formula & space group & case & theory & remark & result & lab value \\
\hline
tetragonal Cs2PdSe8 & I4_1/acd, no. 142 & on the r2SCAN+rVV10 structure & HISS & - & calculated band gap 2.4 eV & - \\
orthorhombic Cs2HgSn3S8 & P2_12_12_1, no. 19 & - & r²SCAN0 & - & energy of formation -0.8 eV per atom & - \\
alpha-Sr3(PO4)2 & R-3m, no. 166 & - & vdW-DF3-opt2 & - & elastic constant C33 206 GPa; elastic constant C44 48.2 GPa; elastic constant C66 47.3 GPa & - \\
B2 LuIr & - & - & revPBE+D3 & - & lattice constant a 3.311 Å & a = 3.33 Å (CsCl type) \\
orthorhombic CsYZnSe3 & Cmcm, no. 63 & - & PBE+D3 & - & lattice constant a 4.113 Å; lattice constant b 15.815 Å; lattice constant c 10.847 Å & a = 4.141, b = 15.815, c = 10.928 Å (153 K, diffraction, on the paper's own axes) \\
tetragonal BaCuTeF & P4/nmm, no. 129 & - & PBE0 & - & calculated band gap 2.7 eV & band gap 2.3 eV (298 K, bulk sample) \\
antifluorite Li2S & - & - & r²SCANh & - & lattice constant a 5.684 Å & a = 5.708 Å (antifluorite) \\
rhombohedral Ag5IO6 & R-3c, no. 167 & - & HSE06 hybrid DFT & - & lattice constant a 5.968 Å; lattice constant c 32.445 Å & a = 5.937, c = 32.147 Å (diffraction) \\
C15 YFe2 & Fd-3m, no. 227 & - & r²SCANh & - & energy of formation 0.1 eV per atom & - \\
Mo5Ge3 & P63/mcm & - & SCAN & - & spin moment of Mo 0.13 μB & - \\
ilmenite-type NaBiO3 & - & - & revPBE & - & energy of formation -1.0 eV per atom & - \\
HfRh3 & Pm-3m & - & PBE+D3 & - & volume 15 Å³ per atom & volume 14.96 Å³/atom (diffraction) \\
NbCo3 & P63mc & - & MACE-MPA-0 (a learned potential that was trained on PBE), at its own relaxed structure and not DFT's & - & volume 13 Å³ per atom & - \\
orthorhombic Cs2MgSn3Se8 & P2_12_12_1, no. 19 & - & revPBE+D3 & - & volume 32 Å³ per atom & volume 33.29 Å³/atom (293 K, diffraction) \\
pyrite-type MnTe2 & - & - & r2SCAN meta-GGA & - & spin moment of Mn 4.40 μB & ordered moment 5 μB (cubic, for Mn, 4.2 K) \\
YAG (Y3Al5O12) & Ia-3d & - & DFT-LDA & without LO-TO splitting & top optical phonon 868 cm⁻¹ & highest zone-centre phonon 857 cm⁻¹ (garnet, powder, 300 K, Raman spectroscopy) \\